DFT results

TiPdGe (space group Pnma), under 5 GPa pressure by r2SCAN meta-GGA → lattice parameter a 6.325 angstrom, lattice parameter b 3.811 angstrom, unit cell dimension c 7.497 angstrom, theoretical density 8.340 g/cm^3, average distance from each atom to its closest neighbor 2.500 angstrom, min. Ge–1NN distance 2.437 angstrom; vs lab value: TiPdGe (Pnma): a = 6.371, b = 3.857, c = 7.537 Å (X-ray diffraction, on the paper's own axes)
Pt3Ni4 (space group R3) by DFT (PBEsol) → c13 162.9 GPa, c33 409.9 GPa, c44 75.63 GPa, maximum site-projected spin moment 0.716 μ_B, νH 0.338, longitudinal wave speed cL in a polycrystal 4.871 km/s
Lu2Cu2SrPbS6 (space group Amm2), with the lattice vectors of Lu2Cu2SrPbSe6 by HSE06 hybrid DFT → average distance from each atom to its closest neighbor 2.559 angstrom, avg. 1NN shell distance (S site) 2.590 angstrom
LiICl2 (space group P63/mmc) by SOGGA11 → E_form -0.61 eV per atom
sigma-phase Ta2Al, (001) in-plane biaxial strain of -2.4% by r2SCAN meta-GGA → lattice parameter a 9.667 angstrom, unit cell dimension c 5.281 angstrom, theoretical density 13.08 g/cm^3, average distance from each atom to its closest neighbor 2.627 angstrom, min. Ta–1NN distance 2.622 angstrom, first-shell Ta bond distance (max.) 3.244 angstrom; vs lab value: unstrained Ta2Al (Nb2Al type, P42/mnm): a = 9.828, c = 5.232 Å; unstrained Ta2Al (P42/mnm): density 12.774 g/cm³ (X-ray)
Eu2Zn7Al (space group P-4m2) by DFT (PBEsol) → lattice parameter a 4.177 angstrom, unit cell dimension c 10.62 angstrom, theoretical density 7.065 g/cm^3, average distance from each atom to its closest neighbor 2.633 angstrom, min. Al–1NN distance 2.547 angstrom, first-shell Al bond distance (max.) 2.547 angstrom
Pb4SSeTe2 (space group Fmmm) by r2SCAN meta-GGA → hole conductivity effective mass (directional harmonic mean) 0.121 mₑ, relative energy E_rel (reference: Pmmm ordering) -32.51 meV/atom
Cu2ZnGeS4 (space group Ama2) by r2SCAN meta-GGA → hole conductivity effective mass (directional harmonic mean) 0.411 mₑ, relative energy E_rel (reference: I-42m ordering) 3.766 meV/atom